DFT results

NiSi3P4 [I-42m], +2% biaxial strain in the (001) plane / DFT-PBEsol / lowest zone-centre optic mode frequency (negative when imaginary) 129.7 cm-1 / lattice thermal conductivity (κxx + κyy + κzz)/3 at 300 K 34.02 W/mK / phonon thermal conductivity perpendicular to the c-axis at 300 K 35.79 W/mK / lattice thermal conductivity in the c direction at 300 K 30.49 W/mK / isotopically pure lattice thermal conductivity κ_pure at 300 K, averaged over x, y and z 35.19 W/mK; vs lab value: unstrained NiSi3P4 (I-42m): thermal conductivity = 10 W/(m K) (polycrystal, 300 K, PPMS thermal transport option)
NbHfCN [No. 156] / DFT-PBEsol / stiffness matrix element C13 144.0 GPa / stiffness matrix element C33 593.2 GPa / stiffness matrix element C44 124.8 GPa / free-carrier plasma energy averaged over all directions 3.412 eV / free-carrier plasma energy in the ab plane 2.783 eV / free-carrier plasma energy in the c direction 4.409 eV
PtGe [No. 186] / DFT-r2SCAN / volume 18.1 Å³/atom; vs lab value: PtGe (Pnma): volume = 16.08 Å³/atom (diffraction)
OsSi [No. 198], lattice parameters set to CoSi values / DFT-HSE06 (remark: doubtful: the step to a band edge, which was taken from another method's bands, may not hold here) / calculated E_gap 0.62 eV; vs lab value: unstrained OsSi (cubic FeSi type, P213): band gap = 0.34 eV (300 K)
Ag [Fm-3m], at 6 GPa / DFT-PBEsol (remark: doubtful) / near-Fermi-level density of states (DOS, window half-width ≈ 0.2 eV) 0.256 states/eV per atom
Ir2B [Fm-3m] / DFT-PBEsol / near-Fermi-level density of states (DOS, window half-width ≈ 0.2 eV) 0.960 states/eV per atom / average electron speed at the Fermi level 6.444 10⁵ m/s / free-carrier plasma energy averaged over all directions 10.53 eV / (ρλ)_avg over directions 3.501 10⁻¹⁶ Ω m²
Nb [Im-3m], -3% uniaxial strain along [110], other dimensions held / DFT-PBEsol / near-Fermi-level density of states (DOS, window half-width ≈ 0.2 eV) 1.428 states/eV per atom / average electron speed at the Fermi level 5.874 10⁵ m/s / free-carrier plasma energy averaged over all directions 9.692 eV / (ρλ)_avg over directions 3.716 10⁻¹⁶ Ω m² / E_strained − E_unstrained 12.01 meV atom⁻¹ / uniaxial stress σ (positive in tension) -7.285 GPa; vs lab value: unstrained Nb (Im-3m): plasma energy = 7.21 eV (from infrared Drude fit, optical), product of resistivity and mean free path = 3.7 10⁻¹⁶ Ω m² (the empirical constant of Goodman and Kuhn)
zircon-type VLuO4 [No. 141] / DFT-r2SCAN (remark: doubtful: it includes the strain energy of another functional's geometry) / E_form -3.25 eV/atom
ZnO [F-43m], at 15 GPa / DFT-PBEsol / harmonic average of the effective mass of holes over crystal directions 0.401 m_0 / GH 24.13 GPa / Hill Young's modulus EH 69.72 GPa / stiffness matrix element C11 223.3 GPa / stiffness matrix element C12 205.0 GPa; vs lab value: ZnO (P63mc) at ambient pressure: hole mass = 0.59 m_e (overall value), Young's modulus = 123 GPa; ZnO (wurtzite, P63mc) at ambient pressure: shear modulus = 44 GPa (ceramic)
Zr2TaNbN4 [P-6m2] / MACE-MPA-0 (machine-learned potential) / volume 11.4 Å³/atom
rock-salt TaC [No. 225], 6 GPa / PET-OMAD-S (machine-learned potential) / volume 10.7 Å³/atom; vs lab value: TaC (Fm-3m) at ambient pressure: volume = 11.04 Å³/atom (diffraction)
ScLiS2 [No. 166], uniaxial strain ε = +2.25% along [1-100] / DFT-PBEsol / mean transverse strain ε_trans -0.471 %
zinc-blende BeS [No. 216], 6 GPa / GW (G0W0@PBE) / calculated E_gap 4.28 eV; vs lab value: BeS (F-43m) at ambient pressure: band gap = 5.5 eV
InSc2N3 [No. 139] / PBEsol on HSE06 bands+SOC (remark: doubtful) / hole mobility μh at 300 K (averaged over directions) 155.8 cm² V⁻¹ s⁻¹ / hole mobility perpendicular to the c axis at 300 K 232.4 cm² V⁻¹ s⁻¹
LaNiO3 [R-3c] / DFT-PBEsol / ρ_calc 7.450 g/cm^3 / mean nearest-neighbour distance 2.022 Å / lattice parameter a 5.416 Å / unit-cell edge length c 12.93 Å / average Ni-site bond length (6 nearest neighbors) 1.918 Å; vs lab value: density = 7.219 g/cm³ (rhombohedral), a = 5.457, c = 13.146 Å (rhombohedral perovskite)
ZnHgCdTe3 [No. 156] / DFT-PBEsol / ρ_calc 6.545 g/cm^3 / mean nearest-neighbour distance 2.724 Å / lattice parameter a 4.492 Å / unit-cell edge length c 11.05 Å / average Cd-site bond length (4 nearest neighbors) 2.789 Å